{"compound": "manganese iron silicide (Mn2FeSi)", "space_group": "F-43m", "method": "r2SCAN", "remark": "not the ground state", "lowest optical phonon frequency at Γ (imaginary shown as negative) [1/cm]": 193.2}
{"compound": "lithium calcium cobalt hydride (LiCaCoH6)", "space_group": "F-43m", "system": "(110)-plane biaxial strain: -2%", "method": "r2SCAN", "volume per atom [Å³ per atom]": 8.3}
{"compound": "InCu2Sn4 intermetallic", "space_group": "R-3m", "system": "(11-20)-plane biaxial strain: +1%", "method": "r2SCAN", "unit cell dimension c [angstrom]": 28.17, "density [g/cc]": 7.335, "avg. NN distance r_NN [angstrom]": 2.754, "shortest bond length from In to its first coordination sphere [angstrom]": 2.818, "d_max from In to its first coordination shell [angstrom]": 3.138, "ε_⊥ (normal to the (11-20) plane) [%]": -1.047}
{"compound": "AuCuCoSn intermetallic", "space_group": "P3m1", "system": "under 10 GPa pressure", "method": "vdW-DF3-opt1", "N(E) within ~0.2 eV of E_F [states/eV per atom]": 0.594, "mean Fermi velocity ⟨v_F⟩ [10⁵ m/s]": 3.736}
{"compound": "CsRbGeCl4", "space_group": "I4mm", "system": "uniaxial [110] strain of -1%", "method": "PET-MAD-S 1.6 (machine-learned potential)", "remark": "without LO-TO splitting", "highest phonon wavenumber at q = 0 (without LO–TO splitting) [1/cm]": 200}
{"compound": "LiYAuIn", "space_group": "F-43m", "method": "LDA", "Poisson's ratio (Voigt–Reuss–Hill average)": 0.270, "longitudinal sound speed in the polycrystalline material [km/s]": 4.216, "polycrystalline transverse sound velocity [km/s]": 2.368, "elastic Debye temperature θ_D [K]": 295.6}
{"compound": "Ta4Pd intermetallic", "space_group": "Fmmm", "method": "PBEsol", "bulk modulus B_0 [GPa]": 211}
{"compound": "barium lanthanum selenide (Ba3La4Se9)", "space_group": "R3", "method": "r2SCAN", "calculated smallest direct gap [eV]": 2.486}
{"compound": "lanthanum zinc silicide (LaZnSi)", "space_group": "P6_3/mmc", "method": "HSE06", "formation energy from the elements [eV/atom]": -0.72}
{"compound": "Hg8S7Se", "space_group": "P3m1", "method": "Stillinger-Weber (force field)", "bulk modulus B_0 [GPa]": 66}
{"compound": "SrTa2O6", "space_group": "P-31m", "measured": "SrTa2O6 (orthorhombic, Pnma): band gap = 4.4 eV", "method": "r2SCANh", "calculated smallest direct gap [eV]": 5.763}
{"compound": "strontium silver magnesium phosphide (Sr3Ag2Mg2P4)", "space_group": "P-3m1", "method": "PET-OMat-S (machine-learned potential)", "formation energy from the elements [eV/atom]": -0.86}
{"compound": "potassium strontium rhodium fluoride (KSrRhF6)", "space_group": "P312", "system": "(11-20)-plane biaxial strain: +1%", "method": "SevenNet-l3i5 (machine-learned potential)", "volume per atom [Å³ per atom]": 17.4}
{"compound": "rubidium silver fluoride (RbAgF5)", "space_group": "C2/m", "method": "HSE06", "remark": "doubtful: it relaxed to a cell whose proportions differ from the given one's by over 8%", "formation energy from the elements [eV/atom]": -1.43}
{"compound": "scandium yttrium oxide (Sc5YO9)", "space_group": "P31m", "method": "HSE06", "calculated smallest direct gap [eV]": 5.228}
{"compound": "SrCdOTe", "space_group": "Cmc21", "method": "MACE-MPA-0+D3(BJ) (machine-learned potential)", "shear modulus (VRH average) [GPa]": 22.00, "E_VRH [GPa]": 56.48, "ω_max(Γ) of the simulation cell [1/cm]": 420.4, "Poisson's ratio (Voigt–Reuss–Hill average)": 0.284, "longitudinal sound speed in the polycrystalline material [km/s]": 3.611, "polycrystalline transverse sound velocity [km/s]": 1.984}
{"compound": "InRu2Al3 intermetallic", "space_group": "P4/mmm", "method": "PBEsol", "N(E) within ~0.2 eV of E_F [states/eV per atom]": 0.315}
{"compound": "CrB4", "space_group": "Pnnm", "method": "PBEsol", "polycrystalline transverse sound velocity [km/s]": 7.898, "elastic Debye temperature θ_D [K]": 1335}
{"compound": "anatase titania", "space_group": "I4_1/amd", "measured": "highest zone-centre phonon = 639 cm⁻¹ (anatase, powder, Raman)", "method": "Buckingham (force field)", "remark": "without LO-TO splitting", "highest phonon wavenumber at q = 0 (without LO–TO splitting) [1/cm]": 825}
{"compound": "calcium copper germanide (CaCu2Ge2)", "space_group": "I4/mmm", "method": "PBEsol", "product of resistivity and electron mean free path along the c direction [10⁻¹⁶ Ω m²]": 9.291}
{"compound": "NaLiTa2S4", "space_group": "P-3m1", "method": "LDA+SOC", "elastic modulus C13 [GPa]": 46.47, "elastic modulus C33 [GPa]": 149.5, "elastic modulus C44 [GPa]": 53.47, "Poisson's ratio (Voigt–Reuss–Hill average)": 0.225, "longitudinal sound speed in the polycrystalline material [km/s]": 5.141, "polycrystalline transverse sound velocity [km/s]": 3.062}
{"compound": "scandium carbide (Sc3C)", "space_group": "P6_3/mcm", "method": "r2SCAN", "ab-plane electron-phonon resistivity at 300 K [micro-ohm cm]": 99.26, "phonon-limited electrical resistivity ρ_c at 300 K [micro-ohm cm]": 35.45, "λ_e-ph": 0.416, "electron mean free path λ (300 K) [nm]": 2.289}
{"compound": "Ca4Ta2O9", "space_group": "P63/m", "method": "optPBE-vdW", "calculated smallest direct gap [eV]": 4.708}
{"compound": "InAl4P2As3", "space_group": "R3m", "method": "PBEsol", "electron effective mass m* [m0]": 0.33}